Ca8SeSTe6 [Pmm2] by DFT-PBEsol → cell volume per atom 36 A^3/atom
Si2 Sn1 [#141], +0.8% biaxial strain in the (110) plane by DFT-PBEsol → cell volume per atom 25 A^3/atom
Br6 Ge2 Pb1 [#12] by rVV10 → cell volume per atom 32 A^3/atom
Zn2GaNO2 [Cmc21] by r2SCAN+rVV10 → cell volume per atom 12 A^3/atom
VSb4 [C2/c] by DFT-PBEsol → cell volume per atom 26 A^3/atom
ordered Hg<sub>0.25</sub>Zn<sub>0.75</sub>S<sub>0.75</sub>Te<sub>0.25</sub> [#160] by r2SCANh+SOC → cell volume per atom 23 A^3/atom
Nb1 Si2 Ta2 Zr1 [#42] by DFT-PBEsol → cell volume per atom 16 A^3/atom
Co1 K1 O2 [#129], +2% biaxial strain in the (001) plane by DFT-HSE06 (remark: not the ground state) → cell volume per atom 15 A^3/atom [experiment: unstrained Co1 K1 O2 (P4/nmm): volume 14.36 Å³/atom (diffraction)]
lanthanum sesquiselenide [#70] by SOGGA11 → cell volume per atom 36 A^3/atom
Ir1 Pt3 [#47] by DFT-PBEsol → cell volume per atom 15 A^3/atom
Ba3 Mo1 O6 [#148] by DFT-r2SCAN → cell volume per atom 18 A^3/atom
GaAl2Ge [R3m] by DFT (LDA) → cell volume per atom 18 A^3/atom
Se6 Te1 Zn7 [#44] by PET-OMAD-S (machine-learned potential) → cell volume per atom 23 A^3/atom
ScZrW4 [F-43m] by SCAN → cell volume per atom 18 A^3/atom
ordered GaAs<sub>0.5</sub>Sb<sub>0.5</sub> [#115], +0.75% biaxial strain in the (001) plane by PET-OMAD-S+D3(BJ) (machine-learned potential) → cell volume per atom 25 A^3/atom
ordered BeGe<sub>0.5</sub>Si<sub>0.5</sub>P<sub>2</sub> [#82] by DFT-HSE06 → cell volume per atom 17 A^3/atom
As1 Bi9 Sb2 [#1] by r2SCAN+rVV10 → cell volume per atom 34 A^3/atom
Br4 Ga1 Hg1 [#2], at 4.5 GPa by r2SCAN+D3(BJ) → cell volume per atom 26 A^3/atom
C1 Ca1 F1 O3 Rb1 [#187] by DFT (LDA) → cell volume per atom 14 A^3/atom [experiment: C1 Ca1 F1 O3 Rb1 (P-62m): volume 15.51 Å³/atom (293 K, diffraction)]
Bi1 Sb1 Te5 [#8], -3% uniaxial strain along [010] by r2SCAN+D3(BJ) → cell volume per atom 37 A^3/atom
Ge1 Li2 Pb1 Se1 Te3 [#8] by MACE-MPA-0 (machine-learned potential) → cell volume per atom 30 A^3/atom
Mg2Cd2ZnSe5 [Imm2] by r2SCAN+rVV10 → cell volume per atom 26 A^3/atom
Rb2 Te5 [#12] by DFT-r2SCAN → cell volume per atom 40 A^3/atom
Cd1 N2 Si1 [#122], -2.25% biaxial strain in the (001) plane by vdW-DF2 → cell volume per atom 12 A^3/atom